First-principles data

PbPd$_{9}$ (Cmmm), u: 4.5, double counting: fixed, bands: pbesol, kelvin: 600
functional: PBEsol+DMFT at 600 K with U = 4.5 eV and a fixed double counting
smaller of the magnetic-ion shares of the valence and conduction band edge states in DMFT, taken as 0 when no gap exists or a wide band sets it: 0.00 %

AlAu$_{6}$Si (C2)
functional: r2SCAN
average volume per atom: 17.5 Å3/atom

CrKSe$_{2}$ (R-3m)
functional: r2SCAN+rVV10
remark: the magnetic order is undecided
magnetic moment per atom: 0.75 Bohr magnetons per atom
measured: saturation moment per atom = 0.6825 μB (in a saturating field, 2 K, vibrating-sample magnetometry)

AlFe$_{5}$B$_{2}$ (I4/mcm)
functional: r2SCAN
max. atomic moment: 2.56 μ_B
magnetisation μ$_{0M}$: 1.63 T
modulus of the electron spin polarization P(E$_{F}$): 18 %
energetic preference for ferromagnetism over the lowest-lying alternative ordering: 65 meV per magnetic atom